compound	symmetry	system	experiment	theory	remark	cell volume per atom [A^3/atom]
SnSi2	Imma	-1.5% biaxial strain in the (001) plane	-	DFT-PBEsol	-	24
trigonal Ga<sub>5</sub>AlSb<sub>6</sub>	P3m1, No. 156	-	-	r2SCAN+rVV10	-	29
monoclinic Mo<sub>2</sub>W<sub>2</sub>Se<sub>7</sub>S	Cm, No. 8	-	-	rVV10	-	21
Sn5Ge4C3	Cm	-	-	DFT-r2SCAN	-	21
Ir2Ni	Immm	-	-	BEEF-vdW	-	13
PbSn4S5	R-3m	-	-	DFT-r2SCAN	-	25
CaIrO3-type MgGeO<sub>3</sub>	-	-	MgGeO3 (C2/c): volume 10.88 Å³/atom (293 K, diffraction)	DFT-PBEsol	-	9
Sn5S2Se2Te	R3m	+1.2% biaxial strain in the (10-10) plane	-	PET-OMat-S (machine-learned potential)	-	28
orthorhombic MoIr<sub>5</sub>	Cmmm, No. 65	at 4 GPa	-	HSE12s	-	14
hexagonal FeIn<sub>2</sub>Si	P6<sub>3</sub>/mmc, No. 194	-	-	PET-OMat-S (machine-learned potential)	doubtful: it relaxed to a cell whose proportions differ from the given one's by over 8%	18
B19 MoRh	Pmma	+2.4% uniaxial strain along [010]	-	DFT-HSE06	-	14
cubic Co<sub>3</sub>Ge	Pm-3m, No. 221	-	-	PET-OMat-S (machine-learned potential)	-	11
Sr2PdAlGa2	P-6m2	-	-	vdW-DF2	-	28
rock-salt TaC	Fm-3m, No. 225	-	volume 11.04 Å³/atom (diffraction)	DFT (LDA)	-	11
rhombohedral Au<sub>3</sub>AgZn<sub>4</sub>	R-3m, No. 166	-	-	PET-OMat-S (machine-learned potential)	-	16
LiTlC	F-43m	-	-	PBEsol+D3(BJ)	-	13
rhombohedral Ba<sub>2</sub>Rh<sub>2</sub>Si	R-3m, No. 166	-	-	SevenNet-0 (machine-learned potential)	-	32
tetragonal NbV<sub>2</sub>In	P4/mmm, No. 123	-	-	r2SCAN-L	-	17
trigonal GaAlNSb	P3m1, No. 156	-	-	DFT-PBEsol	-	17
cubic Gd<sub>3</sub>GaC	Pm-3m, No. 221	-	-	DFT-r2SCAN	-	24
Ga2S2Se	Cc	-	-	DFT-r2SCAN	-	23
tetragonal LiSr<sub>2</sub>AgO<sub>4</sub>	P4/mmm, No. 123	-	-	optB86b-vdW	-	14
TiZrZn2	P4/mmm	-	-	r2SCAN+SOC	-	17
antiperovskite La<sub>3</sub>AlC	-	-	-	DFT-PBEsol	-	27
tetragonal BaAuInGe<sub>2</sub>	I-4m2, No. 119	-	-	PET-OMat-S (machine-learned potential)	-	25
Cr3MnGa2	P4mm	-	-	vdW-DF2	-	13
Ga2Al2AsSb3	P3m1	-1% biaxial strain in the (11-20) plane	-	PET-MAD-S 1.6 (machine-learned potential)	-	27
hexagonal YZn<sub>3</sub>Sb<sub>3</sub>	P6<sub>3</sub>/mmc, No. 194	-	-	SevenNet-0 (machine-learned potential)	-	27
Ta<sub>2</sub>GaC MAX phase	P6<sub>3</sub>/mmc, No. 194	+2.4% uniaxial strain along [1-100]	-	r2SCAN+SOC	-	14
tetragonal CoSi<sub>2</sub>	I4/mcm, No. 140	-	CoSi2 (Fm-3m): volume 12.87 Å³/atom (diffraction)	HSEsol	-	11
AlInWO6	P312	+2% biaxial strain in the (10-10) plane	-	BEEF-vdW	-	11
tetragonal RuRh<sub>2</sub>Ga<sub>3</sub>	P4/mmm, No. 123	-	-	DFT-HSE06	-	13